First-principles data

As measured, AgGaTe2 (I-42d) has a formation enthalpy of -140.2 kJ/mol. When AgGaTe$_2$ [R3m] is calculated with optB88-vdW, the heat of formation is -0.05 eV per atom.
We ran vdW-DF2 on KScNb$_2$O$_6$ [P4/mmm] and found that its near-Fermi-level density of states (DOS, window half-width ≈ 0.2 eV) is 0.536 states/eV per atom.
We ran SevenNet-l3i5 (machine-learned potential) on Zr$_3$Al$_3$C$_5$ [P6$_3$/mmc] (uniaxial strain ∥ [0001]: +3%) and found that its volume per atom is 12.6 Å³/atom.
Experiment gives unstrained AlN (2H, P63mc) a band gap of 6.2 eV (direct). We ran PBEsol on wurtzite AlN [P63mc] (-0.8% biaxial strain in the (10-10) plane) and found that its calculated E$_{gap}$ is 4.43 eV.
When HfNbV2O8 [C2/m] (+1.2% biaxial strain in the (100) plane) is calculated with RPBE, the calculated E$_{gap}$ is 0.00 eV.
We ran PBE on La2BiAl3O9 [P-3m1] (remark: without LO-TO splitting) and found that its maximum zone-center phonon frequency (no LO-TO splitting) is 755 cm⁻¹.
We ran PBEsol on C$_5$SiN$_8$ [R$\bar{3}$m] and found that its volume per atom is 6.7 Å³/atom.
We ran PBE+D3(BJ)-ATM on W$_2$SeTe$_3$ [P3m1] (at p = 2 GPa) and found that its volume per atom is 22.5 Å³/atom.
In experiments on LiZnP (F-43m), the static permittivity is 9.6 (zincblende). When half-Heusler LiZnP is calculated with PBEsol, the static dielectric constant is 15.0.
We ran HSE06@PBE on Na$_2$TaNbO$_6$ [R3] and found that its calculated E$_{gap}$ is 4.56 eV.
When GaAl$_2$Sb$_3$ [I$\bar{4}$m2] is calculated with PBE, the calculated smallest direct gap is 0.623 eV.
When SnGeSi$_{14}$ [P$\bar{4}$2m] is calculated with r²SCAN+rVV10+SOC, the electron band mass is 0.27 m₀.
We ran PBE on Nb$_2$AlC MAX phase (biaxial ε$_∥$ = -1%, (11$\bar{2}$0) plane) and found that its ε$_{zz}$ (z normal to the (11$\bar{2}$0) plane) is 0.713 %.
We ran PBEsol on LuTlTe$_2$ [I4/mcm] and found that its volume per atom is 32.4 Å³/atom.
When In2AlN3 [P-3m1] (-1.2% uniaxial strain along [11-20]) is calculated with MACE-MPA-0 (machine-learned potential), the volume per atom is 11.4 Å³/atom.
We ran PBE on ZnHfO$_3$ [R3c] (biaxial ε$_∥$ = -1%, (11$\bar{2}$0) plane) and found that its volume per atom is 11.7 Å³/atom.
When MgZnO$_2$ [P3m1] (biaxial ε$_∥$ = +1.5%, (0001) plane) is calculated with LDA, the electron band mass is 0.26 m₀.
Experimentally, Al0.5In0.5P (alloy, F-43m) has a smallest direct gap of 2.69 eV (film, 5 K). We ran rev-vdW-DF2 on CuPt-type InAlP$_2$ and found that its calculated smallest direct gap is 1.342 eV.
We ran PET-MAD-S 1.6 (machine-learned potential) on Pb$_2$ZrTiO$_6$ [I4mm] (uniaxial strain ∥ [001]: +1%) and found that its volume per atom is 13.6 Å³/atom.
We ran PBEsol on Ba$_2$ZrSnO$_6$ [P4/mmm] (+2.4% (110) biaxial strain, out-of-plane dimension fixed) and found that its strain energy is 17.44 meV per atom and its average in-plane stress (tensile positive) is 7.998 GPa.
Experimentally, LaAlO3 (perovskite, R-3c) has a band gap of 5.6 eV. When LaAlO$_3$ [Imma] is calculated with PBE, the calculated smallest direct gap is 3.818 eV.
We ran PBEsol on a two-dimensional crystal of MoSe$_2$ (uniaxially strained in-plane by +1.2%, normal to a shortest lattice vector) and found that its strain energy is 1.379 meV per atom and its 2D uniaxial stress σ (positive in tension) is 1.315 N/m.
When Cd$_3$Hg$_3$Zn$_2$Se$_8$ [Cmm2] (+2.4% (001) biaxial strain, out-of-plane dimension fixed) is calculated with PET-OMat-S (machine-learned potential), the strain energy is 9.485 meV per atom and the average in-plane stress (tensile positive) is 2.104 GPa.
We ran LDA on YScNi2Ga10 [Pmmm] and found that its volume per atom is 15.8 Å³/atom.
We ran AM05 on MnZnSe$_2$ [P3m1] (biaxial ε$_∥$ = -2.4%, (11$\bar{2}$0) plane) and found that its volume per atom is 23.8 Å³/atom.
When a two-dimensional crystal of InGaS$_2$ (using the InGaSe$_2$ cell parameters) is calculated with PBEsol, the calculated smallest direct gap is 1.338 eV.
When ScInGa$_2$O$_6$ [P$\bar{3}$m1] is calculated with LDA (remark: doubtful: it includes the strain energy of another functional's geometry), the heat of formation is -2.48 eV per atom.
We ran PBE on AgPO$_3$ [R$\bar{3}$c] (remark: doubtful: it includes the strain energy of another functional's geometry) and found that its heat of formation is -0.65 eV per atom.
We ran PBEsol on a sheet of VSeTe (on the lattice of MoSeTe) (remark: doubtful) and found that its WF is 4.86 eV.
We ran optB88-vdW on PbZrO3 [Pm-3m] (at 20 GPa) and found that its calculated smallest direct gap is 2.505 eV.
We ran PBE on GaSc$_4$Al$_2$N$_7$ [I4mm] (biaxial ε$_∥$ = +1.5%, (110) plane) and found that its calculated smallest direct gap is 0.340 eV.
When Pd$_3$Zn$_3$Al$_2$ [Pmm2] (at p = 12 GPa) is calculated with LDA, the total DOS at the Fermi energy is 0.275 states/eV per atom.